When a sheet of VSe2 [P-3m1] (1 layer) is calculated with PBE+D3(BJ), the mean nearest-neighbor separation is 2.480 angstrom, the thickness excluding van der Waals radii is 3.184 angstrom and the lattice constant a is 3.294 angstrom.

When strontium calcium oxide (SrCa3O4) [#166] is calculated with PBEsol, the lattice constant a is 3.433 angstrom, the unit cell dimension c is 33.71 angstrom, the density is 3.936 g/cm^3, the mean nearest-neighbor separation is 2.417 angstrom and the shortest interatomic distance d_min is 2.405 angstrom.

We ran PET-OMat-S+D3(BJ) (machine-learned potential) on a neutral Sn vacancy in Zn2SnGeO6 [R3] (40-atom cell, from the pure elements) and found that its formation enthalpy is 9.35 eV.

When neutral Xe in an interstitial position (Xe_i) in GeSi7 [#156] (32-site supercell) is calculated with r2SCAN, the maximum displacement of a host atom from its unrelaxed position is 1.591 angstrom.

When a La-for-Ca substitution (La_Ca) in fluorite CaF2 (1 out of 8) is calculated with PBE+D4, the total magnetization of the cell is 0.926 μ_B and the largest on-site spin moment is 0.819 μ_B.

When a W-for-Ta substitution (W_Ta) in vanadium tantalum carbide (VTaC2) [#141] (1 out of 8) is calculated with WC (remark: doubtful: it includes the strain energy of another functional's geometry), the energy of substitution is 1.37 eV.

When a Mg-for-In substitution (Mg_In) in InScGaAlO6 [#146] (1 out of 4) is calculated with PBEsol, the energy of substitution is -0.44 eV.

As measured, the (110) surface of InSb (F-43m) has an electron affinity of 4.59 eV (single crystal, (110) face, photoelectric threshold minus gap). We ran HSE03 on a zincblende InSb(110) slab [#216] (4.6 Å thick) and found that its EA is 3.58 eV.

When hafnium titanium carbide (Hf2TiC3) [#71] is calculated with PET-OMat-S (machine-learned potential), the heat of formation is -0.92 eV atom⁻¹.

When the (110) surface of chalcopyrite ZnSiP2 [I-42d] (9.5 Å film) is calculated with PBE (remark: doubtful: it includes the strain energy of another functional's geometry), the surface formation energy is 0.82 J/m2.

When CaCr2O4 (Pmmn) is measured, the volume is 11.79 Å³/atom (diffraction). We ran rigid-ion Morse (force field) on calcium chromium oxide (CaCr2O4) [#227] and found that its volume is 12.2 Å³/atom.

When a sheet of LaI3 [R-3] (1 layer) is calculated with PBE+D3(BJ), the ionisation energy is 6.79 eV.